Simulation summary

crystal & space group & case & functional & remark & atomic volume [A^3/atom] & observed \\
\hline
copper trifluoride (CuF3) & #167 & +1.2% biaxial strain in the (10-10) plane & r²SCAN & - & 12.0 & - \\
Al3InP2Sb2 & #5 & - & MACE-MPA-0 (machine-learned potential) & - & 26.0 & - \\
WRu2Pt intermetallic & #123 & - & MS2 & - & 14.2 & - \\
MgZn2WN4 & I-42m & - & PET-MAD-S 1.6 (machine-learned potential) & - & 12.3 & - \\
Ba2BN2Br & #166 & - & PET-OMAD-S (machine-learned potential) & - & 24.8 & - \\
ordered MoSe1.25Te0.75 & #156 & - & rVV10 & - & 23.2 & - \\
lutetium ruthenium rhodium boride LuRu2RhB2 & #65 & - & GGA-PBEsol & - & 12.7 & - \\
zinc aluminate spinel & #227 & -2.25% uniaxial strain along [111] & PET-OMat-S (machine-learned potential) & - & 9.6 & unstrained ZnAl2O4 (Fd-3m): volume = 9.44 Å³/atom (diffraction) \\
Hf2N2Se & #194 & - & r²SCAN & - & 14.8 & - \\
barium rhodium tantalum oxide Ba2RhTaO6 & #225 & - & AM05 & - & 13.1 & - \\
TiFe2Co2Au & Imm2 & -1% biaxial strain in the (001) plane & GGA-PBEsol & doubtful & 12.2 & - \\
SrBiAsO6 & P312 & - & BLYP & - & 15.4 & - \\
Sr2CsSbO & #123 & - & vdW-DF-C09 & - & 29.1 & - \\
tungsten vanadium nitride WVN & #12 & - & GGA-PBEsol & - & 11.1 & - \\
indium titanium oxide In2Ti2O7 & #12 & -2% biaxial strain in the (001) plane & r²SCAN & - & 13.4 & - \\
Ta3WMo2 intermetallic & #123 & - & WC & - & 16.5 & - \\
NaBiF4 & I41/amd & - & GGA-PBEsol & - & 14.3 & - \\
BaLuO6Br & P312 & - & r2SCAN+D3(BJ)-ATM & - & 15.6 & - \\
ordered MgSe0.75Te0.25 & #8 & - & GGA-PBEsol & - & 27.8 & - \\
barium silver tin sulfide BaAg2SnS4 & #23 & - & GGA-PBEsol & - & 24.2 & volume = 24.78 Å³/atom (diffraction) \\
gold indium oxide Au2InO4 & #88 & - & GGA-PBEsol & - & 12.3 & - \\
Zr6C2N & #162 & - & HSE & - & 16.9 & - \\
CaHN & I4mm & - & PET-OMAD-S (machine-learned potential) & - & 11.4 & - \\
GeCSi6 & Pm & - & HISS & - & 17.4 & - \\
2H-niobium disulphide & #194 & - & GFN1-xTB (tight binding) & doubtful: it relaxed to a cell whose proportions differ from the given one's by over 8% & 15.6 & - \\
SnZrS2Te2 & #156 & +0.75% uniaxial strain along [11-20] & rVV10 & - & 28.1 & - \\
strontium aluminum arsenide Sr3Al2As4 & #12 & - & GGA-PBEsol & - & 25.8 & - \\
Al3Ga4PAs6 & #160 & - & GFN1-xTB (tight binding) & - & 22.8 & - \\
barium platinum germanide BaPtGe3 & #42 & - & MACE-MPA-0 (machine-learned potential) & - & 22.2 & BaPtGe3 (I4mm): volume = 21.31 Å³/atom (293 K, diffraction) \\
MgCu2SiTe3Se & Cm & - & PET-OMat-S (machine-learned potential) & - & 26.8 & - \\
InAu2Al & P4/mmm & - & HISS+SOC & - & 18.0 & - \\
MgPd3Ni2 intermetallic & #164 & - & r²SCAN & - & 13.8 & - \\